Computed values

Formula	Space group	Case	expt.	Theory	Remark	Result
Bi2SeTe2	R3m	-	Bi2SeTe2 (R-3m): formation enthalpy -101.6 kJ/mol, or -0.2106 eV/atom (powder, 298 K, EMF of concentration cells)	PET-OMat-S (machine-learned potential)	doubtful: it includes the strain energy of another functional's geometry	formation energy -0.28 eV/atom
Ni2MnV	I4/mmm	-	-	DFT (r2SCAN)	doubtful	density of states within about 0.2 eV of the Fermi level 0.570 states/eV per atom; mean Fermi velocity 3.805 10⁵ m/s; spin polarisation near the Fermi level -43.43 %; shear modulus (Hill average) 94.63 GPa; Young's modulus (Hill average) 239.4 GPa; elastic constant C11 217.3 GPa
X2-Y2SiO5	C2/c	+1.5% biaxial strain in the (010) plane, other dimensions held	unstrained Y2SiO5 (C2/c): optical gap 6.69 eV (8 K)	CAM-B3LYP	-	theoretical band gap 9.55 eV
Zr4AsP3	Pm-3m	on the lattice of Am4AsP3	-	DFT (PBEsol)	-	mean distance to the nearest neighbour 2.840 Å; mean distance from the Zr site to its 6 nearest neighbours 2.840 Å
Al2Au2SeS3	C2	-	-	PET-MAD-S 1.6 (machine-learned potential)	without LO-TO splitting	highest zone-center phonon 421 cm-1
Mo2Al2CrC5	R3m	-	-	LAK	-	magnetic moment 0.12 μB/atom
PdNi4FeSb	P4/mmm	on the lattice of FePt4PdSb	-	DFT (r2SCAN)	doubtful	theoretical band gap 0.00 eV
Ti2GeAs3	P-4m2	-	-	WC	-	theoretical band gap 0.00 eV
Au7Ge	Fm-3m	-	-	N12-SX	doubtful	density of states within about 0.2 eV of the Fermi level 0.296 states/eV per atom
Al3Ga4As7	C2	C2 order with 62% unlike pairs	-	DFT (PBEsol)	-	volume 23.0 Å³/atom
NiMn3Y2Si4	P-4m2	-	-	PBEsol+SOC	-	theoretical band gap 0.00 eV
GaAlIn2S4	C2	at 6 GPa	-	DFT (PBEsol)	-	volume 19.5 Å³/atom
Ru3MnV2	P4/mmm	-	-	DFT (r2SCAN)	not the ground state	density of states within about 0.2 eV of the Fermi level 0.537 states/eV per atom; spin polarisation near the Fermi level 47.57 %; largest spin moment on one atom 3.845 μB
GaV2S4	I41/amd	-2% uniaxial strain along [110]	-	hybrid DFT (HSE06)	doubtful: the run may have ended in a false, metastable or unconverged electronic or spin state	density of states within about 0.4 eV of the Fermi level 0.158 states/eV per atom
Fe3B	Pnma	+0.5% uniaxial strain along [001]	-	hybrid DFT (HSE06)	doubtful	volume 10.3 Å³/atom
WNbCN	P3m1	at 3 GPa	-	SevenNet-0 (machine-learned potential)	-	volume 10.9 Å³/atom